DFT results

Task: estimate the MACE-MPA-0 (machine-learned potential) result for Ca2 Cu3 Sb1 in R$\bar{3}$m, No. 166 (remark: doubtful: it relaxed to a cell whose proportions differ from the given one's by over 8%).
Answer: bulk modulus 46 GPa

Task: estimate the HSE06 result for Au1 Hf1 Nb1 Ta1 in I4/mmm, No. 139.
Answer: longitudinal speed of sound in a polycrystal 4.132 km/s, transverse speed of sound in a polycrystal 2.005 km/s and elastic Debye temperature 253.2 K

Q: What does r2SCAN give for Ba1 Na2 O4 Sn1 in I$\bar{4}$2m, No. 121?
A: The hole mass (harmonic mean over directions) is 1.708 m_e and the highest zone-centre vibration of the computed cell is 638.1 cm⁻¹.

Task: estimate the optB88-vdW result for Ru3 Si2 Zn1 in P4/mmm, No. 123.
Answer: density of states within about 0.2 eV of the Fermi level 0.625 states/eV per atom

Q: What does PBEsol give for HfGe$_{2}$ (hafnium digermanide) in Cmcm, No. 63 (+2% strain along the [001] axis, no transverse cell relaxation)?
A: The lowest optical phonon at the zone centre (negative if imaginary) is 68.47 cm⁻¹.

Task: estimate the LDA result for Co1 Li2 S4 Sn1 in I$\bar{4}$2m, No. 121 (remark: doubtful: it includes the strain energy of another functional's geometry).
Answer: energy of formation -0.74 eV/atom

Q: What does r2SCAN give for Mg3BN3 in P63/mmc (+3% uniaxial strain along [1-100], other dimensions held)?
A: The energy relative to the unstrained cell is 5.593 meV/atom and the uniaxial stress, positive in tension is 4.756 GPa.

Task: estimate the MACE-MPA-0 (machine-learned potential) result for Sc3PtO in Pm-3m.
Answer: longitudinal speed of sound in a polycrystal 5.132 km/s, transverse speed of sound in a polycrystal 2.732 km/s and elastic Debye temperature 356.7 K

Task: estimate the PBEsol result for Cd1 Hg1 Mg2 Te4 in Pm, No. 6.
Answer: energy of formation -0.49 eV/atom

Task: estimate the r2SCAN result for Au2 Cu1 Fr1 Se2 in C2/m, No. 12 (+2% uniaxial strain parallel to [010]).
Answer: longest distance from Fr to its first shell of neighbours 4.649 Å

Q: What does PBEsol give for Ir1 V5 in Cmmm, No. 65?
A: The volume is 13.0 Å³/atom.

Task: estimate the r2SCAN result for ordered Cd$_{0.5}$Hg$_{0.5}$Se in P4/mmm, No. 123 (remark: without LO-TO splitting).
Answer: top optical phonon 160 cm-1

Q: What does MS2 give for SnGeSi3 in R3m?
A: The calculated smallest direct gap is 0.252 eV.

Q: What does LDA give for HfCdGa2 in P4/mmm?
A: The volume is 17.0 Å³/atom.

Q: What does r2SCAN give for HfAgGa in P-6m2?
A: The density of states within about 0.2 eV of the Fermi level is 0.475 states/eV per atom and the mean Fermi velocity is 5.092 10⁵ m/s.

Q: What does r2SCAN give for Li1 Ru3 Si2 in P4/mmm, No. 123?
A: The resistivity times mean free path, ρλ (along c) is 12.58 10⁻¹⁶ Ω m².

Task: estimate the PBEsol result for B2PAs in Pmc21 (-1.2% biaxial strain in the (001) plane) (remark: without LO-TO splitting).
Answer: top optical phonon 788 cm-1

Q: What does PBEsol+SOC give for H1 Li1 O3 Pr2 in Immm, No. 71?
A: The density of states within about 0.2 eV of the Fermi level is 2.046 states/eV per atom, the largest spin moment on one atom is 1.828 μB and the largest orbital moment on one atom, in size is 1.665 μB.

Q: What does r2SCAN give for Na2SrGeBr6 in R3 (on the lattice of Na2SrSnBr6) (remark: without LO-TO splitting)?
A: The top optical phonon is 160 cm-1.

Q: What does r2SCAN give for ordered HgS$_{0.75}$Te$_{0.25}$ in Amm2, No. 38 (using the Cd$_{4}$S$_{3}$Te cell parameters)?
A: The mean distance to the nearest neighbour is 2.583 Å and the mean distance from the Hg site to its 4 nearest neighbours is 2.623 Å.

Q: What does r2SCAN give for Al1 Ge1 Ni1 in F$\bar{4}$3m, No. 216 (+1.6% uniaxial strain parallel to [110])?
A: The density is 5.976 g/cm³, the mean distance to the nearest neighbour is 2.419 Å, the shortest distance from Ni to its first shell of neighbours is 2.418 Å, the longest distance from Ni to its first shell of neighbours is 2.435 Å and the mean transverse strain is -0.434 %.

Q: What does OFR2 give for C1 N2 Ta2 Ti1 in P$\bar{3}$m1, No. 164?
A: The density of states within about 0.2 eV of the Fermi level is 0.430 states/eV per atom.

Q: What does r2SCAN give for Hf$_{2}$AlC MAX phase in P6$_{3}$/mmc, No. 194?
A: The density is 9.936 g/cm³, the mean distance to the nearest neighbour is 2.446 Å, the lattice constant a is 3.264 Å, the lattice constant c is 14.34 Å and the mean distance from the Hf site to its 3 nearest neighbours is 2.261 Å.
Experiment gives Hf2AlC (P63/mmc) a density of 9.94 g/cm³ (theoretical density from lattice parameters) and a = 3.28, c = 14.36 Å.

Q: What does PBEsol give for Ba3 O9 Sn1 Zr2 in P$\bar{3}$m1, No. 164 (remark: without LO-TO splitting)?
A: The top optical phonon is 781 cm-1.

Task: estimate the PBEsol result for O2 P2 S3 Sr2 in C2/m, No. 12.
Answer: volume 18.9 Å³/atom

Q: What does HISS give for C1 Sn3 Ta1 in Pm$\bar{3}$m, No. 221?
A: The volume is 19.3 Å³/atom.

Q: What does PBEsol give for I1 La1 N2 Th1 in P2$_{1}$/m, No. 11 (remark: without LO-TO splitting)?
A: The top optical phonon is 597 cm-1.

Q: What does PET-MAD-S 1.6 (machine-learned potential) give for Ag2 Ge1 Se1 Te3 Zn1 in Cm, No. 8?
A: The shear modulus (Hill average) is 16.26 GPa, the Young's modulus (Hill average) is 43.71 GPa, the Poisson's ratio (Hill average) is 0.344, the longitudinal speed of sound in a polycrystal is 3.430 km/s, the transverse speed of sound in a polycrystal is 1.672 km/s and the elastic Debye temperature is 181.8 K.

Q: What does r2SCAN+D3(BJ) give for CdI2-type silicon disulfide (under 1.5 GPa pressure)?
A: The volume is 17.4 Å³/atom.
When SiS2 (I-42d) at ambient pressure is measured, the volume is 21.34 Å³/atom (diffraction).

Q: What does PBEsol give for As1 Ga1 In1 P1 in P3m1, No. 156 (ε$_{biax}$ = +0.8% in the (10$\bar{1}$0) plane)?
A: The lowest optical phonon at the zone centre (negative if imaginary) is 33.36 cm⁻¹.

Q: What does HSE06 give for C2 La1 N1 Y2 in P$\bar{3}$m1, No. 164?
A: The density of states within about 0.2 eV of the Fermi level is 0.784 states/eV per atom.

Q: What does BEEF-vdW give for Rh1 Ta1 in P4/mmm, No. 123?
A: The elastic constant C13 is 171.8 GPa, the elastic constant C33 is 375.1 GPa, the elastic constant C44 is 111.2 GPa, the Poisson's ratio (Hill average) is 0.338, the longitudinal speed of sound in a polycrystal is 4.855 km/s and the transverse speed of sound in a polycrystal is 2.404 km/s.